Calculated properties

## trigonal Ni5Pt3 in P3m1
DFT-PBEsol results
V/N: 12.4 Å³/atom

## SnClF2 in Cm
r²SCAN+rVV10 results
V/N: 18.8 Å³/atom

## rock-salt ScAs in Fm-3m
DFT (r2SCAN) results
V/N: 20.5 Å³/atom
experiment: volume = 20.39 Å³/atom (diffraction)

## InGaAs2 in P-42c
DFT (r2SCAN) results
V/N: 25.5 Å³/atom